Computed values

orthorhombic perovskite LaInO3
functional: r2SCAN+rVV10
shear modulus μ: 64 GPa
E: 170 GPa

Cu2ZnSiTe4 [I-4]
functional: r2SCAN+rVV10
total magnetic moment per atom: 0.00 Bohr magnetons per atom

La2Mn2O3Se2 [I4/mmm, no. 139], (105) face
functional: r²SCAN
ionisation energy: 3.36 eV

Cu2Sn [P63/mmc, no. 194], (0001) face
functional: r2SCAN+rVV10
remark: perhaps lowered by a distortion
surface formation energy: 0.36 J m⁻²

MgCd2S3 [Cmc21, no. 36]
functional: r2SCANh, of the electrons alone, at long wavelengths
birefringence Δn: 0.016
index of refraction: 2.138

Ga3AlN4 [Cm, no. 8]
functional: r²SCAN
shear modulus μ: 118 GPa
E: 296 GPa

BiSb3Te6 [R3m, no. 160]
functional: AMSET without the carriers' screening of phonons (r2SCAN's bands fitted to HSE06's, with spin-orbit coupling)
best-to-worst-axis S²σ ratio at 600 K from AMSET, at the electron concentration that maximizes the best-axis S²σ: 8.7
peak n-type thermoelectric power factor S²σ at 600 K along the most favorable axis, from AMSET: 29.5 μW/(cm K²)
n-type electrical conductivity from AMSET at a carrier density of 10¹⁹ cm⁻³ and T = 600 K: 351 S/cm
μe (n = 10¹⁹ cm⁻³, 600 K, AMSET): 105 cm²/(V s)

α-PbO2-type ZnF2, (221) face
functional: r²SCAN
surface formation energy: 0.66 J m⁻²

In3CrO6 [R-3], temperature: 300, grain: 20, mass of: Cr, mass: 115.0
functional: Boltzmann equation in r2SCAN, with Cr's mass set to 115
average phonon linewidth-to-frequency ratio at room temperature from the r2SCAN Boltzmann transport equation with the mass of one element modified: 1.45 %
share of κ_lat due to interband phonon tunnelling at room temperature (r2SCAN, Boltzmann equation, mass substitution on one element): 3.31 %
r2SCAN BTE 4ph share of heat-carrying phonon scattering at room temperature with mass substitution on one element: 3.4 %
phonon mean free path at 50% cumulative lattice thermal conductivity at room temperature (BTE, r2SCAN, one element's mass changed): 136.5 nm

ZnGeAsP [I212121, no. 24], temperature: 900, bands: hse06, doping: 19
functional: Boltzmann transport at a constant relaxation time (r2SCAN's bands fitted to HSE06's, with spin-orbit coupling)
S (ne = 10¹⁹ cm⁻³, T = 900 K, constant τ): -496 uV/K
electron conductivity effective mass at 900 K and a carrier concentration of 10¹⁹ cm⁻³: 0.38 m_e
electron Fermi-surface complexity factor (carrier density 10¹⁹ cm⁻³, T = 900 K): 8.5
maximum n-type power factor at 900 K (τ = 10 fs): 120.6 μW/(cm K²)
(S²σ)_max for electron doping along the highest-PF axis (CRTA, τ = 10 fs, T = 900 K): 129.8 μW/(cm K²)
best-to-worst-axis S²σ ratio at 900 K, at the electron concentration that maximises the best-axis S²σ: 1.2

Zr2CuSb3 [P-4m2, no. 115], compare: mixture
functional: PBEsol against the same mixture relaxed again
PBEsol energy relative to the mixture of competing phases: 69 meV/atom

LiMgPtGe [F-43m, no. 216]
functional: GGA-PBEsol
compression modulus: 94 GPa

InAlP2 [P-4m2]
functional: G0W0 with spin-orbit coupling
computed energy gap: 2.40 eV
experimental value: Al0.5In0.5P (alloy, F-43m): smallest direct gap 2.69 eV (film, 5 K)

SrRh4Si3 [P4/mmm, no. 123]
functional: r²SCAN
total magnetic moment per atom: 0.00 Bohr magnetons per atom

CsLaCdTe3 [Cmcm]
functional: G₀W₀@r2SCAN (with r2SCAN's spin-orbit coupling added)
smallest direct bandgap in single-shot GW (G₀W₀) with spin–orbit effects: 2.63 eV
smallest vertical gap minus band gap by single-shot GW including spin-orbit effects: 0.00 eV

MgTiIn2 [P4/mmm], (102) surface
functional: r2SCAN+rVV10
work function φ: 4.04 eV

Bi5Se8 [F-43m, no. 216]
functional: r2SCAN+rVV10
density: 6.48 g/cm3
signed distance to the hull of all other phases (positive above): 113 meV/atom
atomization energy per atom: 2.93 eV/atom
electronic density of states at the Fermi level N(EF): 0.38 per eV per atom

CsCrO3F [Cc, no. 9]
functional: the Bethe-Salpeter equation for an X-ray absorption spectrum (on r2SCAN's bands)
remark: at one of O's 3 sites
X-ray absorption cross section at the first maximum of the oxygen K edge from the Bethe–Salpeter equation: 2.97 Mb

Ti3SnO8 [Cmmm, no. 65], gap: G0W0
functional: G₀W₀@r2SCAN
computed Eg^dir (G0W0, no excitonic effects): 3.46 eV

MgO [F-43m, no. 216]
functional: r²SCAN
formation energy from the elements: -2.82 eV/atom
experimental value: MgO (NaCl type, Fm-3m): formation enthalpy -601.7 kJ/mol (298 K)

Si5Te6 [R-3m, no. 166]
functional: r2SCAN+D4
shear modulus μ: 23 GPa
E: 58 GPa

Gd2Mo2O7 [I41/a]
functional: r2SCAN+U
remark: without LO-TO splitting
highest-frequency Γ mode without LO–TO splitting: 725 cm⁻¹

Zn2Ge3O8 [P4332, no. 212]
functional: evGW0 from r2SCAN
lowest direct quasiparticle bandgap at the evGW₀ level: 5.66 eV

Pb2ZrTiO6 [P4mm, no. 99]
functional: G₀W₀@r2SCAN (with r2SCAN's spin-orbit coupling added)
smallest direct bandgap in single-shot GW (G₀W₀) with spin–orbit effects: 3.86 eV
smallest vertical gap minus band gap by single-shot GW including spin-orbit effects: 0.26 eV